First-principles data

Task: estimate the SCAN result for CdI2-type VCl2 (remark: in its own antiferromagnetic order).
Answer: magnetic moment 0.00 μ_B/atom

Experimentally, Ga2Se3 (phase not stated) has a formation enthalpy of -406 kJ/mol.
Task: estimate the rVV10 result for beta-Ga2Se3 (Cc).
Answer: formation energy -0.55 eV/atom

Measurements on RuP2 (Pnnm) find a volume of 14.42 Å³/atom (diffraction).
Q: What does LDA give for marcasite RuP2?
A: The V/N is 14.1 Å³/atom.

Experiment gives CaAl2Si2O7(OH)2·H2O (Cmcm) a = 5.847, b = 8.79, c = 13.128 Å (295 K, diffraction, on the paper's own axes).
Task: estimate the HSE06 result for lawsonite (CaAl2Si2O7(OH)2·H2O) (Cmcm, no. 63).
Answer: a 5.835 Å, lattice constant b 8.840 Å and c lattice constant 13.126 Å

Experiment gives AgAsSe2 (phase not stated) a formation enthalpy of -54.4 kJ/mol (298 K, EMF).
Task: estimate the vdW-DF2 result for AgAsSe2 (R-3m, no. 166).
Answer: formation energy -0.06 eV/atom

Task: estimate the RPBE result for zircon-type LuVO4 (I41/amd) (remark: the highest of several in any direction).
Answer: long-wavelength LO phonon frequency ω_LO 911 cm-1

Task: estimate the r2SCAN+U with independent particles and HSE06's gap result for LiFePO4 (Pnma, no. 62) (at the r2SCAN+U geometry).
Answer: electronic dielectric constant 2.91

Experimentally, TbO2 (Fm-3m) has a volume of 11.81 Å³/atom (diffraction).
Task: estimate the revPBE result for fluorite-type TbO2 (4f electrons treated as valence).
Answer: V/N 12.8 Å³/atom

In experiments on AgCl (Fm-3m), the bulk modulus is 44.03 GPa.
Task: estimate the vdW-DF3-opt2 result for rock-salt AgCl (Fm-3m).
Answer: bulk modulus 52 GPa

As measured, Re (P63/mmc) has a longitudinal speed of sound of 5360 m/s (hcp, 293 K), a transverse speed of sound of 2.89 km/s (polycrystal) and a Debye temperature of 430 K (low-temperature value).
Q: What does PBEsol give for hcp Re (P63/mmc)?
A: The longitudinal sound speed is 5.51 km s⁻¹, the v_T is 2.98 km s⁻¹ and the Θ_D is 405 K.

Task: estimate the AM05 result for otavite (CdCO3) (R-3c, no. 167).
Answer: shear modulus (isotropic average) 34.0 GPa, Young's modulus of a randomly oriented polycrystal 91.3 GPa, isotropic Poisson ratio ν 0.342, elastic modulus C11 177 GPa, elastic modulus C12 91.0 GPa and elastic modulus C13 71.0 GPa

When Zn2Mo3O8 (P63mc) is measured, the band gap is 1.9 eV.
Q: What does G0W0 from r2SCAN, plus r2SCAN's shift by spin-orbit coupling give for Zn2Mo3O8 (P63mc) (on the r2SCAN+U structure)?
A: The calculated energy band gap is 2.90 eV.